DFT results

At the revPBE level, wurtzite aluminium phosphide (at p = 1 GPa) shows a calculated energy gap of 2.0 eV. Experimentally, AlP (zincblende, F-43m) at ambient pressure has a band gap of 2.45 eV (298 K, indirect).
At the PBE+D3(BJ) level, RbLaS2 [R-3m, no. 166] (-1.6% [0001] uniaxial strain) shows a mean atomic volume of 30 Å3/atom. As measured, unstrained RbLaS2 (R-3m) has a volume of 30.54 Å³/atom (293 K, diffraction).
At the mBJ level, Mg4CuGaO6 [P2/m, no. 10] shows a m_e* of 0.54 m₀.
At the DFT-PBEsol level, Zn2SnO4 [Fd-3m] (on the lattice of Cd2SnO4) shows a calculated energy gap of 0.0 eV.
At the DFT-r2SCAN level, LuAu3Al7 [R-3c, no. 167] (+0.5% [11-20] uniaxial strain) shows a strain averaged over the two transverse directions of -0.138 %.
According to DFT-r2SCAN, Na2CuCrF7 [Imma, no. 74] has a magnetic moment of 0.2 μ_B/atom.
At the MACE-MPA-0 (machine-learned potential) level, rhombohedral BFO (+1% [0001] uniaxial strain) (remark: not the ground state) shows a mean atomic volume of 13 Å3/atom. When unstrained BiFeO3 (R3c) is measured, the volume is 12.36 Å³/atom (296 K, diffraction).
At the HSE06@PBE level, ordered Hf0.75Zr0.25O2 [P-42m, no. 111] (+1.6% (001) biaxial strain) shows a calculated energy gap of 6.1 eV.
According to DFT-PBEsol, MgPbBi2 [P4/mmm, no. 123] (+1.2% (001) biaxial strain) (remark: doubtful) has an energy relative to the unstrained structure of 1.501 meV/atom.
According to PET-OMAD-S (machine-learned potential), silver lanthanum tungstate [C2/m, no. 12] (-3% (001) biaxial strain) has an energy relative to the unstrained structure of 6.231 meV/atom and an average in-plane stress (tensile positive) of -2.241 GPa.
At the LDA (VWN) level, TaWS2Se2 [P3m1, no. 156] shows a density of states within about 0.2 eV of the Fermi energy of 0.436 states/eV per atom.
At the DFT-PBEsol level, zirconium germanate [R-3m, no. 166] (applied [1-100]–[0001] shear of +3.6%) shows an energy relative to the unstrained structure of 1.534 meV/atom and a stress in shear of 0.536 GPa.
According to GFN1-xTB (tight binding), InGa3P3As [Cm, no. 8] (-2% (001) biaxial strain) has an energy relative to the unstrained structure of 6.879 meV/atom and an average in-plane stress (tensile positive) of -2.407 GPa.
According to PET-MAD-S 1.6 (machine-learned potential), TaW [Cmmm, no. 65] has a Debye temperature from elastic constants of 257.9 K.
At the WC level, KAgWCl6 [F-43m] shows a mean atomic volume of 23 Å3/atom.
According to PET-MAD-S 1.6 (machine-learned potential), aluminum [R-3m, no. 166] has a mean atomic volume of 24 Å3/atom. Experimentally, Al (Fm-3m) has a volume of 16.41 Å³/atom (diffraction).
At the PET-MAD-S 1.6 (machine-learned potential) level, a sheet of SnCdSSe (remark: doubtful: it relaxed to a cell whose proportions differ from the given one's by over 8%) shows a frequency of the lowest Γ-point optical mode (negative values denote imaginary frequencies) of 65.46 cm⁻¹.
According to PET-OMAD-S (machine-learned potential), HfTiWN3 [P3m1, no. 156] has a bulk modulus of 289 GPa.
According to DFT-PBEsol, ordered Ge1.5Si1.5N4 [C2, no. 5] (-3% (001) biaxial strain) has a m_e* of 0.50 m₀.
According to DFT-PBE, TiSi2O6 [C222, no. 21] (-1% (001) biaxial strain) has a mean atomic volume of 16 Å3/atom.
At the PET-OMAD-S (machine-learned potential) level, HfNbSi4 [F222, no. 22] shows a frequency of the lowest Γ-point optical mode (negative values denote imaginary frequencies) of 142.4 cm⁻¹.
At the DFT-PBE level, PdAuSn8 [C222, no. 21] (-1% (001) biaxial strain) shows a largest Sn–ligand distance in the first coordination shell of 3.084 Å and a perpendicular strain ε_⊥ along the (001) normal of 0.807 %.
At the DFT-PBEsol level, CuPt-ordered GaP0.5As0.5 shows a mean atomic volume of 22 Å3/atom.
At the PBEsol+D3 level, ordered Ga0.5Al1.5O3 [R-3, no. 148] (ordered R-3 structure with 50% unlike-atom pairs) (remark: doubtful: it includes the strain energy of another functional's geometry) shows an E_f of -2.8 eV per atom.